Computed values

DFT-PBE run on orthorhombic KLaTi2O6 [Amm2, no. 38] (remark: without LO-TO splitting) finished: highest phonon wavenumber at q = 0 (without LO–TO splitting) = 709 1/cm
GFN1-xTB (tight binding) run on body-centered tetragonal C (remark: without LO-TO splitting) finished: highest phonon wavenumber at q = 0 (without LO–TO splitting) = 1353 1/cm; vs observed: C (diamond, Fd-3m): highest zone-centre phonon 1332 cm⁻¹ (single crystal, T2g, Raman)
PET-OMAD-S (machine-learned potential) run on Cd2AsCl [R3m], +2.4% biaxial strain in the (0001) plane (remark: without LO-TO splitting) finished: highest phonon wavenumber at q = 0 (without LO–TO splitting) = 211 1/cm
DFT (LDA) run on monoclinic ordered Sn0.5Ge0.5 [C2/m, no. 12], ε_biax = +4.5% in the (010) plane (remark: without LO-TO splitting) finished: highest phonon wavenumber at q = 0 (without LO–TO splitting) = 168 1/cm
MACE-MPA-0 (machine-learned potential) run on PbTi2SnO6 [P4/mmm] (remark: without LO-TO splitting) finished: highest phonon wavenumber at q = 0 (without LO–TO splitting) = 645 1/cm
PET-OMAD-S (machine-learned potential) run on trigonal InAl2As2Bi [P3m1, no. 156] (remark: without LO-TO splitting) finished: highest phonon wavenumber at q = 0 (without LO–TO splitting) = 336 1/cm
PET-OMat-S (machine-learned potential) run on tetragonal K3TaBi2O9 [P4/mmm, no. 123] (remark: without LO-TO splitting) finished: highest phonon wavenumber at q = 0 (without LO–TO splitting) = 672 1/cm
PET-OMAD-S (machine-learned potential) run on orthorhombic HfPd [Cmcm, no. 63] (remark: without LO-TO splitting) finished: highest phonon wavenumber at q = 0 (without LO–TO splitting) = 177 1/cm
Tersoff (force field) run on zincblende Si0.5Ge0.5, +2% [111] uniaxial strain (remark: without LO-TO splitting) finished: highest phonon wavenumber at q = 0 (without LO–TO splitting) = 443 1/cm; vs observed: Si0.5Ge0.5 (diamond-type random alloy, Fd-3m): highest zone-centre phonon 490 cm⁻¹ (film, 300 K, Raman scattering)
GFN1-xTB (tight binding) run on c-Si (remark: without LO-TO splitting) finished: highest phonon wavenumber at q = 0 (without LO–TO splitting) = 440 1/cm; vs observed: highest zone-centre phonon 520.4 cm⁻¹ (diamond cubic, Raman spectroscopy)
DFT-PBEsol run on tetragonal ScCu2 [I4/mmm, no. 139], at 15 GPa (remark: without LO-TO splitting) finished: highest phonon wavenumber at q = 0 (without LO–TO splitting) = 312 1/cm
SevenNet-l3i5 (machine-learned potential) run on FeCoNi2B4 [Pm] (remark: without LO-TO splitting) finished: highest phonon wavenumber at q = 0 (without LO–TO splitting) = 687 1/cm